According to DFT-LDA, TiMoN$_{2}$ (P$\bar{6}$m2, hexagonal) ((0001)-plane biaxial strain: +0.8%) has a volume of 9.6 Å³/atom.
At the MACE-MPA-0 (machine-learned potential) level, SrPbHfTiO$_{6}$ (I$\bar{4}$, tetragonal) ((100)-plane biaxial strain: +1%) shows a volume of 13.4 Å³/atom.
According to PW91, FeNi (Pm$\bar{3}$m, cubic) has a volume of 11.7 Å³/atom. In the lab, FeNi (P4/mmm) shows a volume of 11.49 Å³/atom (diffraction).
At the DFT-LDA level, ZrWSiN (R3m, rhombohedral) (at 20 GPa) shows a volume of 12.7 Å³/atom.
At the GGA-PBE level, Cu2NiO3 (P42/mmc) (-1.2% uniaxial strain along [110]) shows a volume of 10.9 Å³/atom.
At the GGA-PBEsol level, Ag5CuSn2 (Pmm2) shows a volume of 17.5 Å³/atom.
According to SevenNet-0 (machine-learned potential), Pb$_{2}$ZrTiO$_{6}$ (P4/mmm, tetragonal) has a volume of 13.8 Å³/atom.
At the PET-MAD-S 1.6 (machine-learned potential) level, Sc$_{2}$InGaSe$_{6}$ (P$\bar{3}$m1, trigonal) shows a volume of 26.0 Å³/atom.
At the GGA-PBEsol level, TiTa$_{2}$NbN$_{4}$ (P2/m, monoclinic) (at 1.5 GPa) shows a volume of 10.2 Å³/atom.
According to MS2, HfGeO$_{4}$ (P$\bar{4}$m2, tetragonal) has a volume of 10.5 Å³/atom. In the lab, HfGeO4 (I41/a) shows a volume of 10.34 Å³/atom (diffraction).
At the r²SCAN level, LaGaO$_{3}$ (Pm$\bar{3}$m, cubic) (at 6 GPa) shows a volume of 11.4 Å³/atom. Experiment gives LaGaO3 (Pnma) at ambient pressure a volume of 11.74 Å³/atom (diffraction).
At the DFT-LDA level, Pb$_{3}$Sn$_{5}$ (C222, orthorhombic) shows a volume of 27.2 Å³/atom.
At the PET-MAD-S 1.6 (machine-learned potential) level, In2NSb (Cm) (-3.6% uniaxial strain along [100]) shows a volume of 23.0 Å³/atom.
According to rVV10, Pb$_{2}$SbNbO$_{6}$ (Pmm2, orthorhombic) has a volume of 16.8 Å³/atom.
At the SevenNet-0 (machine-learned potential) level, PtAuSn$_{8}$ (C222, orthorhombic) shows a volume of 25.6 Å³/atom.
According to GGA-PBE, WMo$_{2}$N$_{3}$ (P6$_{3}$/mmc, hexagonal) (at 7.5 GPa) has a volume of 9.9 Å³/atom.